According to r²SCAN+U, RbMnW2O8 (space group C2/m, no. 12) has an electrons per atom (filled shells, Rb 4p) of 6.0, a band centre from the valence band top (filled shells, Rb 4p) of -8.67 eV, an electrons per atom (filled shells, Mn 3d) of 4.8, a band centre from the valence band top (filled shells, Mn 3d) of -3.48 eV, an electrons per atom (filled shells, W 5d) of 3.1 and a band centre from the valence band top (filled shells, W 5d) of -4.05 eV.
At the r²SCAN level, Na2Cu(SO4)2·2H2O (space group P21/c) shows a volume of 10.0 Å³ per atom. In the lab, it shows a volume of 10.13 Å³/atom (diffraction).
According to HSE06, Rb2Sc4O7 (space group P-31m, no. 162) has a theoretical band gap of 5.99 eV.
According to r²SCAN+U, LiMnO2 (space group Pmmn) has a net moment of 0.00 μB per atom.
At the r²SCAN level, Sc3IrAg (space group Cmcm, no. 63) shows a field gradient Vzz (Ag) of -2.36 ×10²¹ V/m² and a field gradient's asymmetry (Ag) of 0.01.
According to r²SCAN+U+rVV10, K2MoBr6 (space group I4/m, no. 87) has a net moment of 0.00 μB per atom.
According to r²SCAN, TiTa3Co2 (space group Fmm2, no. 42) has a width of hyperbolic range of 0.00 eV and a mean interband ε2 from 800 to 2500 nm of 59.
According to r²SCAN, CsGdMo2O8 (space group P2/c) has an elastic constant (C11) of 48.5 GPa, an elastic constant (C12) of 29.9 GPa, an elastic constant (C13) of 18.3 GPa, an elastic constant (C22) of 101 GPa, an elastic constant (C23) of 29.0 GPa and an elastic constant (C33) of 61.8 GPa.
At the r²SCAN+rVV10 level, CdCl2·2H2O (space group C2/m) shows an energy above hull of 8 meV/atom, a cohesive energy of 3.29 eV/atom and a density of 2.98 g/cm³.
At the r²SCAN level, LaYRhZn (space group F-43m) shows a states at the Fermi level of 0.57 per eV per atom.
At the r²SCAN level, Pd2PtAg (space group Cmmm, no. 65) shows a bulk modulus of 185 GPa.
At the r²SCAN level, ZrNiAl-type YPdAl shows a permittivity at 633 nm (ε1) of -2.1 and a permittivity at 633 nm (ε2) of 14.
According to r²SCAN+rVV10 shifted to the HSE06 gap, AuAlTe2 (space group P1, no. 1) has a refractive index at 589 nm (at 35° from a) of 3.12, a refractive index at 589 nm (at 5° from b) of 3.37 and a refractive index at 589 nm (at 37° from c) of 3.91.
At the r²SCAN level, Ag4SF (space group P-1, no. 2) shows a bulk modulus of 68 GPa.
At the r²SCAN+U+rVV10 level, Pb2FeO2BrCl (space group Cm, no. 8) shows an electron mass within layers of 0.35 m_e, an electron density of states mass of 0.73 m_e, an effective density of conduction states at 300 K of 1.6e+19 per cm³, a distance to the next conduction band of its spin of 0.58 eV, a hole mass of 20 m_e and a hole mass within layers of 13 m_e.
According to r²SCAN with spin–orbit coupling, C10H16B2Cl6P2 (space group Cmc21) has a valence spin splitting of 0.00 meV and a conduction spin splitting of 0.00 meV.
At the r²SCAN+rVV10 level, Y2GeSb (space group Cmcm, no. 63) shows an electrons per atom (filled shells, Y 4d) of 2.1, an electrons per atom (filled shells, Ge 4s) of 1.4, a band centre from the Fermi level (filled shells, Ge 4s) of -8.52 eV, an electrons per atom (filled shells, Ge 4p) of 3.0, a band centre from the Fermi level (filled shells, Ge 4p) of -2.52 eV and an electrons per atom (filled shells, Sb 5s) of 1.5.
According to r²SCAN+rVV10, K3AuBr2 (space group I4/mmm, no. 139) has an energy above hull of 49 meV/atom, a cohesive energy of 2.95 eV/atom, a density of 3.73 g/cm³ and a formation energy with spin-orbit coupling of -1.336 eV/atom.
At the r²SCAN level, Y2CuAu3Al4 (space group P-4m2, no. 115) shows a plasma frequency of 5.36 eV, a rms Fermi velocity of 6.97 ×10⁵ m/s, a resistivity times mean free path of 12.4 ×10⁻¹⁶ Ω m², a lowest plasma frequency of 4.37 eV, a highest plasma frequency of 5.80 eV and a resistivity times mean free path along best axis of 10.6 ×10⁻¹⁶ Ω m².
According to r²SCAN, TiTaMoRu (space group F-43m, no. 216) has an energy of formation of -0.44 eV per atom.
At the r²SCAN level, InPO4·H2O (space group P-1, no. 2) shows an elastic constant (C44) of 32.0 GPa, an elastic constant (C55) of 28.6 GPa, an elastic constant (C66) of 56.2 GPa, an elastic constant (C14) of -5.3 GPa, an elastic constant (C15) of -5.8 GPa and an elastic constant (C16) of -9.5 GPa.
According to r²SCAN, dimanganese nitride (Mn2N) (space group P42/mnm, no. 136) has a volume of 11.4 Å³ per atom.
At the r²SCAN shifted to the HSE06 gap level, CsRbGa2As2O7 (space group Imm2) shows an onset of direct absorption at 1 per μm of 5.04 eV, a theoretical onset above band gap of 0.23 eV, an onset of direct absorption at 10 per μm of 5.45 eV, a direct absorption at 589 nm of 0.00 per μm and an efficiency of an ideal solar cell 0.5 μm thick by direct absorption of 0.0 %.
According to r²SCAN+rVV10, La2Te3 (space group Pnma) has an electrons per atom (filled shells, La 5d) of 1.9, an electrons per atom (filled shells, La 4f) of 0.2, a band centre from the valence band top (filled shells, La 4f) of -1.44 eV, an electrons per atom (filled shells, Te 5s) of 1.7, a band centre from the valence band top (filled shells, Te 5s) of -10.48 eV and an electrons per atom (filled shells, Te 5p) of 4.5.